{"compound": "Zr₃Y₂La₂O₁₂", "space_group": "R-3", "system": "Sc_{La}, 1 in 4", "method": "HSE06", "calculated widest DOS gap near the Fermi level EF [eV]": 5.571, "calculated ε(lowest unoccupied) − ε(highest occupied) [eV]": 5.571}
{"compound": "TiAg₃F₇", "space_group": "R3m", "system": "vanadium at the titanium position, 1 in 4", "method": "PBEsol", "remark": "doubtful", "calculated widest DOS gap near the Fermi level EF [eV]": 1.194}
{"compound": "β-B₃Si", "system": "Tl_{Si} (site 1 of 2), 1 in 16", "method": "HSE06", "remark": "doubtful: the cell isn't fully relaxed", "calculated widest DOS gap near the Fermi level EF [eV]": 0.701, "calculated ε(lowest unoccupied) − ε(highest occupied) [eV]": 0.701, "total spin moment per cell [μ_B]": 1, "largest local magnetic moment (spin contribution) [μ_B]": 0.129, "expt.": "undoped B3Si (Imma): band gap = 2.0 eV (diffuse reflectance)"}
{"compound": "AgNCO", "space_group": "R-3", "system": "P_{N}, 1 in 6", "method": "LDA", "remark": "doubtful: the cell isn't fully relaxed", "calculated widest DOS gap near the Fermi level EF [eV]": 1.588, "calculated ε(lowest unoccupied) − ε(highest occupied) [eV]": 0.687}
{"compound": "ecandrewsite (TiZnO₃)", "system": "Bi_{Zn}, 1 in 8", "method": "HSE06", "calculated widest DOS gap near the Fermi level EF [eV]": 3.069, "calculated ε(lowest unoccupied) − ε(highest occupied) [eV]": 0.690, "total spin moment per cell [μ_B]": 1, "largest local magnetic moment (spin contribution) [μ_B]": 0.627, "expt.": "undoped TiZnO3 (R-3): band gap = 3.06 eV"}
{"compound": "BaSiO3", "space_group": "R-3m", "system": "Ni substituting for Si (site 1 of 2), 8.33% Ni", "method": "r²SCANh", "calculated widest DOS gap near the Fermi level EF [eV]": 2.682, "calculated ε(lowest unoccupied) − ε(highest occupied) [eV]": 2.682}
{"compound": "In₈Au₇AgHf₈", "space_group": "Fmm2", "system": "close pair", "method": "HSE06", "calculated widest DOS gap near the Fermi level EF [eV]": 0.465, "calculated ε(lowest unoccupied) − ε(highest occupied) [eV]": 0.465, "defect–defect interaction energy (negative if attractive) [eV]": -0.001}
{"compound": "ordered Hf₀.₅Ti₀.₅SiO₄", "space_group": "Pm", "method": "r²SCAN", "calculated widest DOS gap near the Fermi level EF [eV]": 2.231, "calculated ε(lowest unoccupied) − ε(highest occupied) [eV]": 2.231}
{"compound": "InK₃P₂", "space_group": "Ibam", "system": "Ga_{In}, 8.33% Ga", "method": "BEEF-vdW", "calculated widest DOS gap near the Fermi level EF [eV]": 0.794, "calculated ε(lowest unoccupied) − ε(highest occupied) [eV]": 0.794}
{"compound": "periclase (MgO)", "system": "Ga_{Mg}, 1 in 16", "method": "HSE06", "calculated widest DOS gap near the Fermi level EF [eV]": 4.094, "calculated ε(lowest unoccupied) − ε(highest occupied) [eV]": 0.509, "total spin moment per cell [μ_B]": 1, "largest local magnetic moment (spin contribution) [μ_B]": 0.426, "expt.": "undoped MgO (Fm-3m): band gap = 7.8 eV"}
{"compound": "Cd₅PbS₃Te₃", "space_group": "Cm", "system": "v_{Cd}× (site 4 of 5), 36-atom cell", "method": "r²SCAN+rVV10", "calculated widest DOS gap near the Fermi level EF [eV]": 0.700, "calculated ε(lowest unoccupied) − ε(highest occupied) [eV]": 0.000}
{"compound": "ordered Ta₁.₅Nb₀.₅O₅", "space_group": "P1", "system": "v_{Ta}× (site 1 of 3), 28-atom cell", "method": "DD-RSH-CAM", "calculated widest DOS gap near the Fermi level EF [eV]": 4.775, "calculated ε(lowest unoccupied) − ε(highest occupied) [eV]": 4.775, "total spin moment per cell [μ_B]": 1, "largest local magnetic moment (spin contribution) [μ_B]": 0.516}
{"compound": "CuMg₂TeO₆", "space_group": "P1", "system": "v_{O}× (site 5 of 6), 30-atom cell", "method": "r²SCAN-L", "calculated widest DOS gap near the Fermi level EF [eV]": 1.039, "calculated ε(lowest unoccupied) − ε(highest occupied) [eV]": 0.315}
{"compound": "CuBC₄N₄", "space_group": "P-43m", "method": "vdW-DF-cx", "calculated widest DOS gap near the Fermi level EF [eV]": 3.443, "calculated ε(lowest unoccupied) − ε(highest occupied) [eV]": 3.443}
{"compound": "In₂HgSe₂Te₂", "space_group": "C2", "system": "Al_{In} (site 1 of 2), 1 in 10", "method": "TM", "calculated widest DOS gap near the Fermi level EF [eV]": 0.751, "calculated ε(lowest unoccupied) − ε(highest occupied) [eV]": 0.751}
{"compound": "ordered GaTe₀.₃₇₅Se₀.₆₂₅", "space_group": "Pm", "system": "Teᵢ×, 32-atom cell", "method": "LDA", "calculated widest DOS gap near the Fermi level EF [eV]": 0.391, "calculated ε(lowest unoccupied) − ε(highest occupied) [eV]": 0.391}